Computed values

Compound	Space group	Method	Result	observed
AgCuAl2	P3m1	PET-MAD-S 1.6 (machine-learned potential)	formation energy 0.00 eV/atom	-
TiMo3	P2/m	DFT-PBEsol	phonon-limited resistivity at 300 K 10.2 μΩ cm	-
TiTaCu2	P-6m2	DFT-PBEsol	density of states within about 0.2 eV of the Fermi level 0.992 states/eV per atom; mean Fermi velocity 2.712 10⁵ m/s; Drude plasma energy (mean over directions) 4.558 eV; Drude plasma energy (in the basal plane) 4.401 eV; Drude plasma energy (along c) 4.857 eV; resistivity times mean free path, ρλ (mean over directions) 9.241 10⁻¹⁶ Ω m²	-
CdTe	-	DFT-PBEsol	volume 34.2 Å³/atom	volume 34.01 Å³/atom (diffraction)